First-principles data

[optB86b-vdW] CoAg (P-6m2), (11-20) surface, 9.3 Å film: calculated band gap = 0.00 eV
[PBEsol] C2SiTi (No. 8), phosphorus-on-carbon substitution (site 3 of 10), 1/20 substitution (remark: doubtful: it includes the strain energy of another functional's geometry): ΔE_sub = 1.18 eV
[HSE06] Al4P3As (I-42m), Sn substituting for As, under -0.5% of biaxial strain in the (001) plane, 1 in 4 (remark: doubtful): M_tot per cell = 1 μ_B
[r2SCAN] Pd (Fm-3m): average volume per atom = 15.0 Å3/atom; vs measured: volume = 14.75 Å³/atom (diffraction)